Simulation summary

## cubic GaV4Se8
r2SCAN+D4 results
total magnetic moment per atom: 0.38 μB/atom
experimental value: GaV4Se8 (rhombohedral lacunar spinel, R3m): saturation moment per atom 0.06462 μB (single crystal, in a saturating field, SQUID magnetometry)

## Ni2Mo3O8 (P63mc)
AM05 results
total magnetic moment per atom: 0.00 μB/atom

## columbite CaNb2O6
LAK results
volume: 12.8 Å³ per atom
experimental value: volume 12.41 Å³/atom (diffraction)

## ZrTe3O8 (Ia-3)
revPBE results
a-axis lattice constant: 11.872 Å
experimental value: a = 11.308 Å (293 K, diffraction)

## Nb4AlC3 (P63/mmc)
r2SCAN results
a-axis lattice constant: 3.141 Å
c lattice constant: 24.300 Å
experimental value: a = 3.13, c = 24.12 Å

## pyrite-type MnS2
HSE06+D3 results
remark: D3 may have made this false
c33: 138 GPa
c44: 37.1 GPa
c66: 37.1 GPa

## ErCl3 (C2/m)
LAK results
a-axis lattice constant: 6.853 Å
lattice parameter b: 11.816 Å
c lattice constant: 6.326 Å
lattice angle β: 110.73 °

## BaAg2SnS4 (I222)
PBE results
a-axis lattice constant: 6.853 Å
lattice parameter b: 7.354 Å
c lattice constant: 8.285 Å
experimental value: a = 6.885, b = 7.122, c = 8.136 Å (single crystal, single-crystal X-ray diffraction, on the paper's own axes)

## L12 YPd3 (Pm-3m)
r2SCAN+D4 results
volume: 17.0 Å³ per atom
experimental value: volume 16.83 Å³/atom (diffraction)

## BaSm2ZnO5 (Pnma)
HSEsol results
remark: 4f levels left out
calculated E_gap: 4.52 eV

## TaCl4 (C2/m)
r2SCAN results
a-axis lattice constant: 12.232 Å
lattice parameter b: 6.786 Å
c lattice constant: 8.412 Å
lattice angle β: 131.38 °
experimental value: a = 11.898, b = 6.775, c = 8.145 Å (diffraction cell quoted from ICSD 402406, on the paper's own axes)

## bismuthinite (Bi2S3)
r2SCAN+D4 results
highest Γ phonon frequency (with NAC): 306 cm⁻¹

## La2ZrS5 (Pnma), on the r2SCAN structure
r2SCAN with independent particles and HSE06's gap, where absorption reaches 1 per μm results
calculated optical (excitonic) gap: 2.37 eV

## TmAu3 (Pmmn)
BEEF-vdW results
heat of formation: -0.71 eV per atom

## ferroelectric LiNbO3
HSE06+D3 results
volume: 10.2 Å³ per atom
experimental value: volume 10.62 Å³/atom (293 K, diffraction)

## Pb7Bi4Se13 (C2/m)
HSE06+D3 results
calculated E_gap: 0.83 eV
experimental value: band gap 0.23 eV (diffuse reflectance)

## TaPt3 (P21/m)
BLYP results
a-axis lattice constant: 5.012 Å
lattice parameter b: 5.691 Å
c lattice constant: 9.549 Å
lattice angle β: 100.60 °

## antifluorite Mg2Sn (Fm-3m)
RPBE results
bulk modulus: 38 GPa
experimental value: bulk modulus 41.3 GPa (Voigt average from measured stiffnesses)

## AsSeI (P21/c), on the r2SCAN+rVV10 structure
HSE06 results
remark: it relaxed far from the starting structure
calculated E_gap: 2.05 eV

## KFeO2 (Pbca)
optB88-vdW results
a-axis lattice constant: 5.543 Å
lattice parameter b: 11.140 Å
c lattice constant: 15.912 Å
experimental value: a = 5.577, b = 11.227, c = 15.89 Å (diffraction, on the paper's own axes)

## CrOCl (Pmmn)
BEEF-vdW results
Cr spin magnetic moment ms: 2.48 μB

## La2O2Te (I4/mmm), on the r2SCAN structure
evGW0 results
calculated direct band gap: 4.26 eV

## D019 YAl3
r2SCAN0 results
heat of formation: -0.50 eV per atom
experimental value: formation enthalpy -186 kJ/mol, or -0.481 eV per atom (give or take 0.019, at 298 K, by high-temperature Calvet calorimetry)

## Li2Mo2O5(SeO3)2 (Pmn21)
r2SCAN results
heat of formation: -1.72 eV per atom

## GaN
HSEsol results
remark: the highest polar mode's
zone-centre transverse optical phonon frequency: 573 cm⁻¹
experimental value: zone-centre TO phonon 559 cm⁻¹ (wurtzite, E1, unstrained)

## α-P4S3
PBE results
remark: it relaxed far from the starting structure
heat of formation: -0.17 eV per atom
experimental value: formation enthalpy -224.2 kJ/mol (298 K)

## double perovskite La2MgTiO6
r2SCAN results
volume: 12.3 Å³ per atom
experimental value: volume 12.10 Å³/atom (diffraction)

## NiSO4 (Cmcm)
r2SCAN0 results
remark: in its own antiferromagnetic order
total magnetic moment per atom: 0.00 μB/atom

## cubic ThO2
BLYP results
polycrystalline shear modulus G: 82.2 GPa
effective isotropic Young modulus Y: 213 GPa
Poisson coefficient ν in the isotropic approximation: 0.298
c11: 336 GPa
c12: 95.7 GPa
c13: 95.7 GPa
experimental value: shear modulus 94.2 GPa (thorianite, fluorite type), Young's modulus 261 GPa (polycrystal, 298 K, resonance), Poisson's ratio 0.275 (ceramic, density 9.722 g/cm3), C11 367 GPa (fluorite, single crystal, 300 K, ultrasonic pulse-echo), C12 111.6 GPa (fluorite, single crystal, 300 K, time-domain Brillouin scattering)

## alpha-CuInSe2
rev-vdW-DF2 results
bulk modulus: 57 GPa
experimental value: bulk modulus 53.6 GPa (chalcopyrite)

## La2O2(SO4) (C2/c)
revPBE+D3 results
sound velocity, longitudinal: 5.40 km s⁻¹
transverse sound speed cT: 2.73 km s⁻¹
θD: 378 K
experimental value: Debye temperature 360 K (powder, calorimetric, common value for Y, La, Eu compounds, ±50 K)

## BiTeI (P3m1)
SCAN results
a-axis lattice constant: 4.377 Å
c lattice constant: 7.149 Å
experimental value: a = 4.31, c = 6.83 Å (CdI2 type (C6))